## rock-salt ThAs
SCAN results
mean atomic volume: 27 A^3/atom
experiment: volume = 26.62 Å³/atom (diffraction)

## rhombohedral CuCrS2 (space group R3m, no. 160), (11-20) facet, film thickness 3.5 Å
GGA-PBE results
magnetic moment: 0.8 μ_B/atom

## tetragonal WO3 (space group P4/ncc, no. 130), H_i×, 32-site supercell
r²SCAN results
largest host-atom relaxation distance: 0.388 angstrom

## TiSi2-type TiGe2, (001) facet, film thickness 11.0 Å
GGA-PBE results
mean nearest-neighbor separation: 2.641 angstrom
z_max − z_min of the slab's atomic positions: 9.109 angstrom
shortest interatomic contact: 2.582 angstrom

## triclinic TaVTe5Se3 (space group P1, no. 1)
GGA-PBEsol results
remark: doubtful: it includes the strain energy of another functional's geometry
TaVTe8–TaVSe8 mixing energy (P422 endmembers as reference): -3.595 meV/atom

## Ru (space group Fm-3m), (111) surface, 6.5 Å film
GGA-PBE results
electronic density of states near the Fermi level (within about 0.2 eV): 0.952 states/eV per atom

## BaSnF4 (space group P4/nmm), sheet, 2 layers
PBEsol+D3 results
electron affinity: 2.2 eV

## InAl6P7 (space group Cm), neutral Al vacancy (site 3 of 6), 42-atom cell
GGA-PBEsol results
remark: doubtful
total magnetic moment per cell: 0.996 Bohr magnetons

## MgO, (110) facet, film thickness 8.9 Å
DFT-LDA results
γ_surf: 2.7 J m⁻²
experiment: MgO (Fm-3m): mean surface energy = 1 J/m² (298 K)

## orthorhombic ThFe2CSi (space group Cmcm, no. 63)
GGA-PBEsol results
unit-cell parameter a: 3.867 angstrom
unit-cell edge length b: 10.57 angstrom
c-axis length: 6.693 angstrom
density: 9.319 g/cm3
mean nearest-neighbor separation: 2.073 angstrom
shortest interatomic contact: 1.779 angstrom
experiment: a = 3.863 Å (X-ray diffraction, on the paper's own axes)

## tetragonal MnSn2 (space group I4/mcm, no. 140), (101) facet, film thickness 8.2 Å
DFT-LDA results
magnetic moment: 0.7 μ_B/atom

## MgZnGeSiN4 (space group P1)
PET-OMat-S (machine-learned potential) results
Voigt–Reuss–Hill shear modulus: 99.50 GPa
aggregate Young's modulus Y (VRH): 248.8 GPa
Γ-point frequency of the computational cell's topmost phonon branch: 871.3 cm⁻¹
Zn2GeSiN4–Mg2GeSiN4 mixing energy (P21 endmembers as reference): -3.282 meV/atom
ν_VRH: 0.250
polycrystalline longitudinal sound velocity: 8.119 km s⁻¹

## orthorhombic PtSi (space group Pnma, no. 62), (010) facet, film thickness 3.6 Å
GGA-PBEsol results
electron work function: 5.1 eV
experiment: PtSi (Pnma): work function = 5.4 eV (approximate mid-value of reported values)

## trigonal MgZnO2 (space group P3m1, no. 156), Zn_Mg× (site 2 of 2), 32-site supercell
PW91 results
computed width of the largest electronic gap close to EF: 1.589 eV
computed occupied-unoccupied gap: 1.589 eV
experiment: Mg0.5Zn0.5O (alloy): band gap = 4.5 eV (film, metastable solid solution)

## AuIn2Sb2 (space group P2/c)
PET-OMAD-S (machine-learned potential) results
mean atomic volume: 25 A^3/atom

## Mn2CoNi (space group P4/mmm), (110) surface, 8.1 Å film
GGA-PBE results
electron work function: 4.4 eV